Calculated properties

1. ordered In0.25Ga0.5Al0.25P (space group Pm, No. 6), +0.5% biaxial strain in the (010) plane: DFT (PBE) atomic volume 22.3 Å^3/atom
2. Ti2RuAl3 (space group I-4m2), +1.2% biaxial strain in the (001) plane: DFT (PBE) atomic volume 16.0 Å^3/atom
3. In3Al2GaN3As3 (space group Cm, No. 8): DFT (PBEsol) atomic volume 18.8 Å^3/atom
4. Co3In2Bi2 (space group C2/m, No. 12): DFT (r2SCAN) atomic volume 19.6 Å^3/atom
5. In2GaN3 (space group P3m1): DFT (PBEsol) atomic volume 14.1 Å^3/atom
6. Mo3ReS8 (space group P-6m2, No. 187), at 1.5 GPa: GFN1-xTB (tight binding) (remark: doubtful: it relaxed to a cell whose proportions differ from the given one's by over 8%) atomic volume 17.3 Å^3/atom
7. Co3Ni5B4 (space group Amm2), -2% biaxial strain in the (001) plane: DFT (PBE) atomic volume 8.5 Å^3/atom
8. NaCl-type SnS: RPBE atomic volume 26.0 Å^3/atom [experiment: volume 24.39 Å³/atom (diffraction)]